Computed values

- arsenious oxide (As2O3) (#5), freestanding sheet, 3 layers: HSE12s calculated band gap 4.90 eV [measured: bulk As2O3 (phase not stated): band gap 4.0 eV]
- cesium potassium rhodium fluoride Cs2KRhF6 (#225), (110) slab, 9.6 Å film: r²SCAN calculated band gap 2.19 eV
- TiRu2Si (Fm-3m), (110) surface, 18.9 Å film: LDA calculated band gap 0.00 eV [measured: bulk TiRu2Si (Fm-3m): band gap 0.24 eV (polycrystal)]
- platinum nickel fluoride PtNiF2 (#166), (11-20) slab, 8.4 Å film: HSE06 calculated band gap 0.00 eV
- Sc-Ni-Al compound ScNiAl2, (001)-oriented film, about 13 Å thick, with Sn for the outermost Al: HISS calculated band gap 0.00 eV
- Pd5AuBi2 (I4/mmm): r²SCAN calculated band gap 0.00 eV
- yttrium scandium indium nitride Y3Sc2InN6 (#12), (100) slab, 5.0 Å film: HSE06 calculated band gap 0.19 eV
- indium bismuth selenide InBiSe2 (#166), (10-10) slab, 8.5 Å film: HSE06 calculated band gap 0.00 eV
- potassium lithium thorium sulfide K2Li2ThS4 (#12), (010) slab, 8.2 Å film: HSE06 calculated band gap 2.45 eV
- cadmium diarsenide (CdAs2) (#33), (010) slab, 8.5 Å film: PBEsol calculated band gap 0.00 eV [measured: bulk CdAs2 (I4122): band gap 1.0 eV (approximate value, crystalline)]
- S2SnTe2W (#8): OFR2 calculated band gap 0.00 eV
- calcium hafnium oxide Ca2Hf3O8 (#12), (100) slab, 15.7 Å film: PBEsol (remark: doubtful: two programs disagree under PBEsol) calculated band gap 3.32 eV